InZr₂TiN₅ in Cmc2₁ by r2SCAN → volume 11.8 Å³/atom
TaCrC in P4/nmm by r2SCAN → volume 12.1 Å³/atom
CuRuO₃ in R-3m by r2SCAN+U → volume 12.1 Å³/atom
CoTi3Se6S2 in C2/m by r2SCAN+rVV10 → volume 20.4 Å³/atom
Cd₆GaCr₁₆GeAsS₃₁ in Cm by r2SCAN → volume 19.4 Å³/atom
Y₂Zn₂O₅ in Pna2₁ by r2SCAN → volume 13.2 Å³/atom
Ag₃ScZrTe₅ in P2₁/m by r2SCAN+rVV10 → volume 26.3 Å³/atom
Cs₂Au₂CdBi₂ in C2/m by HSEsol → volume 44.8 Å³/atom
CoPdGa2 in Fm-3m by r2SCAN → volume 13.5 Å³/atom
NbWCo₂ in R3m by r2SCAN → volume 13.5 Å³/atom
Mo₂OBr₂Cl₄ in P-1 by r2SCAN+rVV10 → volume 23.2 Å³/atom
Co3Au in P-3 by r2SCAN → volume 12.6 Å³/atom
tantalum(V) oxide in I4₁/amd, spin-unpolarized by r2SCAN → volume 13.8 Å³/atom; vs lab value: Ta2O5 (Pmmm): volume 12.73 Å³/atom (diffraction)
CrRu₂ in Cmcm by r2SCAN → volume 13.3 Å³/atom
TaVS6 in Pm by r2SCAN → volume 18.6 Å³/atom
Co₂Pd₃ in P4₁32 by r2SCAN → volume 13.5 Å³/atom
SrTaSO₇ in P-1 by r2SCAN → volume 14.5 Å³/atom
Cu₂HfO₅ in Imm2 by r2SCAN → volume 12.9 Å³/atom
copper(II) ferrite in Imma by r2SCAN+U → volume 10.7 Å³/atom
Lu₂AlWN₅ in P4/nmm, spin-unpolarized by r2SCAN → volume 13.0 Å³/atom
LiCuTe in P4/nmm by r2SCAN+rVV10 → volume 20.3 Å³/atom
La₂TbTiO₆ in P2₁/c by r2SCAN+U → volume 14.0 Å³/atom
NiAl3Ge3 in P-3m1 by r2SCAN → volume 19.1 Å³/atom
MgCoS₂ in Pna2₁ by r2SCAN+rVV10 → volume 20.3 Å³/atom